First-principles data

## TiMoSiGe (Pmm2, No. 25)
PBEsol results
formation energy from the elements: -0.4 eV/atom

## MoNiRu (P-6m2, No. 187), in the MoNiCu lattice
r2SCAN results
magnetization M: 0.3 μ_B/atom

## Pb₅SnS₂Te₄ (Pm, No. 6), -2.4% equibiaxial strain in (100)
PBEsol results
wavenumber of the lowest-lying optical phonon at the Brillouin zone centre (negative if imaginary): 28.84 1/cm

## InPO₂ (R-3m, No. 166)
HSE06 results
elastic stiffness c33: 346.5 GPa
elastic stiffness c44: 53.63 GPa
Hill-averaged Poisson ratio: 0.318
vL (polycrystal): 6.398 km s⁻¹
vt (polycrystal): 3.306 km s⁻¹
Debye characteristic temperature from elastic data: 460.6 K

## Ca₃SiO₅ (P-43m, No. 215)
r2SCAN results
volume per atom: 14 A^3/atom
expt.: Ca3SiO5 (Cm): volume = 13.36 Å³/atom (diffraction)

## MoC (Cmcm, No. 63), pressure: 12 GPa
r2SCAN-L results
density of electronic states g(E) within roughly 0.2 eV on either side of the Fermi level: 0.481 states/eV per atom
⟨vF⟩: 5.834 10⁵ m/s

## In₂Al₃P₅ (R3m, No. 160)
PBEsol results
vt (polycrystal): 3.368 km s⁻¹
Debye characteristic temperature from elastic data: 397.0 K

## alpha-AgGaO₂
PET-OMAD-S+D3(BJ) (machine-learned potential) results
volume per atom: 12 A^3/atom
expt.: AgGaO2 (Pna21): volume = 13.59 Å³/atom (293 K, diffraction)